Crystal & Symmetry & Case & lab value & Theory & Result \\
\hline
C$_{4}$NbTa$_{3}$ & Fmm2 & - & - & rMS-RPBEl & electronic DOS in a window of about ±0.2 eV centered on the Fermi energy 0.817 states/eV per atom \\
CoV$_{3}$ & Pm$\bar{3}$n & -1% biaxial strain parallel to (110) & - & PBEsol & electronic DOS in a window of about ±0.2 eV centered on the Fermi energy 0.769 states/eV per atom; strain energy per atom 3.179 meV per atom; average in-plane stress (tensile positive) -4.257 GPa \\
AuBiIn$_{2}$Sn & P3m1 & - & - & PBEsol & electronic DOS in a window of about ±0.2 eV centered on the Fermi energy 0.483 states/eV per atom \\
Cu$_{2}$P$_{2}$U & P$\bar{3}$m1 & - & ordered moment = 2 μB (for U) & HSE06 & electronic DOS in a window of about ±0.2 eV centered on the Fermi energy 0.126 states/eV per atom; near-E$_{F}$ spin polarization 99.26 %; largest local magnetic moment (spin contribution) 1.817 μ_B \\
Ni3AlSn2 & P4/mmm & at 2.5 GPa & - & rSCAN & electronic DOS in a window of about ±0.2 eV centered on the Fermi energy 0.306 states/eV per atom \\
Co$_{3}$Cu & P$\bar{6}$m2 & -0.8% biaxial strain parallel to (0001) & - & LDA & electronic DOS in a window of about ±0.2 eV centered on the Fermi energy 1.003 states/eV per atom; avg. Fermi velocity v$_{F}$ 2.743 10⁵ m/s; near-E$_{F}$ spin polarization -60.00 %; largest local magnetic moment (spin contribution) 1.547 μ_B \\
BaSb$_{2}$Zn & P4/nmm & - & - & MS-B86bl & electronic DOS in a window of about ±0.2 eV centered on the Fermi energy 0.166 states/eV per atom \\
OsPt$_{3}$Si$_{4}$Y$_{2}$ & P$\bar{4}$m2 & +1.2% biaxial strain parallel to (001) & - & PBEsol & electronic DOS in a window of about ±0.2 eV centered on the Fermi energy 0.315 states/eV per atom; strain energy per atom 3.951 meV per atom; average in-plane stress (tensile positive) 3.150 GPa \\